{"compound": "F11 Ge2 Tl3", "space_group": "P-1, No. 2", "method": "r2SCAN", "D_calc [g/cm³]": 6.33, "energy relative to the most stable decomposition products [meV per atom]": 20, "atomisation energy per atom [eV atom⁻¹]": 3.94}
{"compound": "K3Co4O8", "space_group": "P4mm", "method": "r2SCAN+U", "largest site-resolved magnetic moment [Bohr magnetons]": 2.63, "magnetisation μ0M [T]": 0.01, "modulus of the electron spin polarization P(EF) [%]": 30}
{"compound": "Ruddlesden-Popper Sr₂ZrO₄", "space_group": "I4/mmm, No. 139", "method": "r2SCAN+rVV10", "atomic volume [Å3/atom]": 15}
{"compound": "LiNiO2", "space_group": "P21/c", "method": "r2SCAN+U", "calculated energy gap [eV]": 0.7, "experiment": "LiNiO2 (R-3m): band gap 0.4 eV (powder)"}
{"compound": "Ba1 Cl6 Pb2", "space_group": "P3, No. 143", "method": "G0W0@r2SCAN, before the exciton", "calculated G0W0 band gap without excitonic effects [eV]": 5.55}
{"compound": "Cu1 Ga2 Ho3 Mg3", "space_group": "P-62m, No. 189", "method": "r2SCAN", "D_calc [g/cm³]": 6.59, "energy relative to the most stable decomposition products [meV per atom]": -26, "DOS at the Fermi level [per eV per atom]": 0.37}
{"compound": "Cs2NbVN4", "space_group": "F-43m", "method": "PBE", "D_calc [g/cm³]": 4.77, "energy relative to the most stable decomposition products [meV per atom]": 5, "atomisation energy per atom [eV atom⁻¹]": 5.14}
{"compound": "tetragonal PbTiO₃", "space_group": "P4mm, No. 99", "method": "r2SCAN", "shear modulus of elasticity [GPa]": 44, "elastic modulus [GPa]": 110, "experiment": "Young's modulus 81 GPa (298 K)"}
{"compound": "ordered YAs₀.₂₅P₀.₇₅", "space_group": "C2/m, No. 12", "method": "r2SCAN", "magnetic moment [μB/atom]": 0.0}
{"compound": "Bi2MoO6", "space_group": "Pca21", "method": "HSE06", "calculated minimum direct band gap [eV]": 3.14, "calculated band gap with SOC [eV]": 3.10, "experiment": "optical gap 2.66 eV (powder, microspheres, Tauc plot)"}
{"compound": "F12 Pd4 Rb3", "space_group": "P4/mmm, No. 123", "method": "PBEsol", "magnetic moment [μB/atom]": 0.0}
{"compound": "Bi7 Pr1", "space_group": "P4/nmm, No. 129", "method": "r2SCAN", "atomic volume [Å3/atom]": 35}
{"compound": "HfNi4Pt", "space_group": "F-43m", "method": "r2SCAN", "shear modulus of elasticity [GPa]": 108, "elastic modulus [GPa]": 280}
{"compound": "Al2 Li1 Ni1", "space_group": "Cmcm, No. 63", "method": "r2SCAN", "E_f [eV atom⁻¹]": -0.3}
{"compound": "Cu1 F11 Na1 Zr2", "space_group": "P-1, No. 2", "method": "r2SCAN", "remark": "the magnetic order is undecided", "magnetic moment [μB/atom]": 0.1}
{"compound": "Ce1 Fe4 Pd11", "space_group": "C2/m, No. 12", "method": "PBE", "E_f [eV atom⁻¹]": -0.2}
{"compound": "ZrVW", "space_group": "Imma", "method": "PBE", "shear modulus of elasticity [GPa]": 51, "elastic modulus [GPa]": 139}
{"compound": "AgTaSe2", "space_group": "P63/mmc", "method": "HSEsol", "atomic volume [Å3/atom]": 19}
{"compound": "Na2Mn2OSe2", "space_group": "I4/mmm", "method": "r2SCAN+rVV10", "largest site-resolved magnetic moment [Bohr magnetons]": 3.95, "magnetisation μ0M [T]": 0.00, "energy of the lowest non-ferromagnetic order relative to the ferromagnetic state [meV per magnetic atom]": -143}
{"compound": "Co4 Na7 O12", "space_group": "C2, No. 5", "method": "r2SCAN", "atomic volume [Å3/atom]": 10}
{"compound": "Fe1 Hg2 O6 W1", "space_group": "P-1, No. 2", "method": "r2SCAN+U", "E_f [eV atom⁻¹]": -1.4}
{"compound": "Bi1 O6 Ru1 Tc1", "space_group": "P312, No. 149", "method": "r2SCAN", "magnetic moment [μB/atom]": 0.0}
{"compound": "La3U2Sb4", "space_group": "P63/mcm", "method": "r2SCAN+rVV10", "remark": "the magnetic order is undecided", "magnetic moment [μB/atom]": 1.0}
{"compound": "vacancy-ordered double perovskite Rb₂PtBr₆", "method": "PBE", "E_f [eV atom⁻¹]": -1.0}
{"compound": "Cr3 K1 O8", "space_group": "C2/m, No. 12", "method": "HSE06", "calculated minimum direct band gap [eV]": 3.16}
{"compound": "antiperovskite Mg₃BiN", "method": "r2SCAN", "D_calc [g/cm³]": 5.79, "energy relative to the most stable decomposition products [meV per atom]": -12, "atomisation energy per atom [eV atom⁻¹]": 3.08}
{"compound": "ordered Mg₀.₇₅Zn₀.₂₅S", "space_group": "Cmmm, No. 65", "method": "r2SCANh", "E_f [eV atom⁻¹]": -1.4}
{"compound": "B1 Ir3 Sc1", "space_group": "Pm-3m, No. 221", "method": "PBE", "magnetic moment [μB/atom]": 0.0}
{"compound": "Fe1 Na1 S2", "space_group": "P1, No. 1", "method": "r2SCAN+rVV10", "calculated energy gap [eV]": 0.9}
{"compound": "FeF3", "space_group": "P6/mmm", "method": "r2SCAN linear response", "paramagnetic Curie temperature θp from linear-response theory [K]": -683, "experiment": "Curie-Weiss temperature -600 K (hexagonal tungsten bronze, approximate)"}
{"compound": "B3 Rh4 Ru3", "space_group": "P6₃mc, No. 186", "method": "r2SCAN", "magnetic moment [μB/atom]": 0.0}
{"compound": "CoNi2Sn4", "space_group": "C2/m", "method": "r2SCAN", "E_f [eV atom⁻¹]": -0.1}